{"formula": "Co4GeSi3", "sg": "R3", "case": "(0001) in-plane biaxial strain of +0.5%", "xc": "r2SCAN meta-GGA", "volume [A^3/atom]": 11.0}
{"formula": "WMoTe4", "sg": "P-3m1", "case": "(0001) in-plane biaxial strain of +0.8%", "xc": "rev-vdW-DF2", "volume [A^3/atom]": 25.7}
{"formula": "zirconium(IV) molybdate", "sg": "P-3m1", "case": "(0001) in-plane biaxial strain of +0.75%", "xc": "PBE+D3(BJ)", "volume [A^3/atom]": 15.9, "measured": "unstrained ZrMo2O8 (C2/c): volume 13.00 Å³/atom (diffraction)"}
{"formula": "Cu2ZnO4", "sg": "I41/a", "case": "+0.5% biaxial strain in the (110) plane", "xc": "DFT (PBEsol)", "volume [A^3/atom]": 10.2}
{"formula": "ZnSO4", "sg": "F-43m", "case": "at 3 GPa", "xc": "PET-OMat-S (machine-learned potential)", "volume [A^3/atom]": 19.4, "measured": "ZnSO4 (Pnma) at ambient pressure: volume 11.55 Å³/atom (diffraction)"}
{"formula": "niobium(IV) oxide", "sg": "I41/amd", "xc": "MACE-MPA-0 (machine-learned potential)", "volume [A^3/atom]": 12.8, "measured": "NbO2 (I41/a): volume 11.71 Å³/atom (diffraction)"}
{"formula": "tetragonal BaC2", "sg": "I4/mmm", "xc": "DFT (PBE)", "volume [A^3/atom]": 23.4}
{"formula": "dihafnium sulfide", "sg": "P63/mmc", "case": "(11-20) in-plane biaxial strain of +1.5%", "xc": "DFT-LDA", "volume [A^3/atom]": 18.7}
{"formula": "ZnB4Sn", "sg": "Pmmm", "case": "at 16 GPa", "xc": "rev-vdW-DF2", "volume [A^3/atom]": 9.9}
{"formula": "TiMoC", "sg": "P3m1", "case": "+1% uniaxial strain along [0001]", "xc": "MACE-MPA-0 (machine-learned potential)", "volume [A^3/atom]": 12.4}
{"formula": "MgCu3O4", "sg": "P-43m", "case": "external pressure of 16 GPa", "xc": "DFT-LDA", "remark": "doubtful", "volume [A^3/atom]": 10.1}
{"formula": "titanium orthosilicate", "sg": "P2", "case": "ε_[010] = -1.2%, uniaxial", "xc": "r2SCAN meta-GGA", "volume [A^3/atom]": 16.1}
{"formula": "Li2ScTiRh4", "sg": "R-3m", "xc": "DFT (PBE)", "volume [A^3/atom]": 14.3}
{"formula": "W5SnSi9", "sg": "Fmm2", "xc": "PET-OMat-S (machine-learned potential)", "volume [A^3/atom]": 14.3}
{"formula": "LiCH3Se3", "sg": "Pna21", "xc": "r²SCAN+D3(BJ)", "volume [A^3/atom]": 20.7}
{"formula": "magnesium diiodide", "sg": "P63mc", "xc": "PET-OMat-S+D3(BJ) (machine-learned potential)", "volume [A^3/atom]": 33.5, "measured": "MgI2 (P-3m1): volume 34.18 Å³/atom (150 K, diffraction)"}
{"formula": "Ga3AlN4", "sg": "Pm", "case": "(001) in-plane biaxial strain of +1%", "xc": "PET-OMat-S (machine-learned potential)", "volume [A^3/atom]": 11.6}
{"formula": "α-Zr", "sg": "P63/mmc", "xc": "rSCAN", "volume [A^3/atom]": 23.4, "measured": "volume 23.28 Å³/atom (diffraction)"}
{"formula": "HfTiNbN3", "sg": "P3m1", "xc": "PET-MAD-S 1.6 (machine-learned potential)", "volume [A^3/atom]": 10.7}
{"formula": "Cr3Fe2B", "sg": "P4132", "xc": "DFT (PBE)", "volume [A^3/atom]": 10.7}
{"formula": "KCaHfNbO6", "sg": "F-43m", "xc": "DFT-LDA", "volume [A^3/atom]": 12.8}
{"formula": "SnSi2CGe2", "sg": "P3m1", "case": "(0001) in-plane biaxial strain of -2%", "xc": "DFT (PBEsol)", "volume [A^3/atom]": 18.7}
{"formula": "NaCl-type aluminum monophosphide", "xc": "r2SCAN meta-GGA", "volume [A^3/atom]": 16.1}
{"formula": "mercury(II) telluride", "sg": "F-43m", "xc": "PET-MAD-S 1.6 (machine-learned potential)", "volume [A^3/atom]": 35.6, "measured": "volume 34.01 Å³/atom (diffraction)"}